Ba2HgS3 (space group Pnma) by r²SCAN → magnetization M 0.00 μ_B/atom
zinc blende InSb (space group F-43m), (210)-oriented surface by r²SCAN → surface energy 0.56 J/m2
InAlN2 (space group I-42d), temperature: 300 by HSE → lattice part of the thermal conductivity parallel to c at room temperature (Boltzmann transport theory, HSE06 hybrid DFT) 54.43 W/(m K)
LiRu7Rh4 (space group P3m1) by GGA-PBEsol → cell volume per atom 13.4 Å^3/atom
GeSbTe (space group P-3m1) by r²SCAN+rVV10 → cell volume per atom 29.1 Å^3/atom
PaO2Br (space group Cmcm) by r²SCAN → mass per unit volume 6.43 g/cm³, energy relative to the most stable decomposition products -57 meV/atom, E_coh 6.61 eV/atom
CuZn (space group P213) by r²SCAN → cell volume per atom 12.8 Å^3/atom; vs experiment: CuZn (Pm-3m): volume 12.77 Å³/atom (diffraction)
BeSiS3 (space group C2221) by r²SCAN+rVV10 → modulus of rigidity 43 GPa, Young modulus 105 GPa
Cu21OTe16 (space group Pm) by r²SCAN → magnetization M 0.00 μ_B/atom
Al4B6O15 (space group R3), temperature: 300 by Boltzmann equation in r²SCAN → lattice thermal conductivity (κxx + κyy + κzz)/3 at room temperature (r2SCAN, BTE) 15.22 W/(m K), smallest eigenvalue of the κL tensor at room temperature (r2SCAN-BTE) 11.18 W/(m K), ratio of κL in the most conductive direction to that in the least conductive at room temperature (Boltzmann transport, r²SCAN) 2.08, average relative linewidth ⟨Γ/ω⟩ at room temperature from the r2SCAN phonon Boltzmann equation 0.80 %, ratio of coherence conductivity κc to total lattice thermal conductivity κL at room temperature (BTE with the r2SCAN functional) 2.86 %
Bi2Nb3Te5 (space group I-43m), temperature: 600, bands: hse06, carriers: holes, doping: 19 by r²SCAN's bands fitted to HSE06's (with spin-orbit coupling) → band gap used in the calculation (HSE06 with spin-orbit coupling) 0.85 eV
TiNbO4 (space group P-1) by r²SCAN+U → heat of formation -3.12 eV/atom
Cu2SiP2 (space group I-42d) by HSE → magnetization M 0.00 μ_B/atom
BaGaON (space group Pbca) by r²SCAN → mass per unit volume 6.14 g/cm³, energy relative to the most stable decomposition products 202 meV/atom, E_coh 4.61 eV/atom
Ag2CdSiTe4 (space group Pmn21) by r²SCAN → magnetization M 0.00 μ_B/atom
NaVO3 (space group R-3) by r²SCAN+rVV10 → heat of formation -2.49 eV/atom; vs experiment: NaVO3 (monoclinic, C2/c): formation enthalpy -1147 kJ/mol (298 K)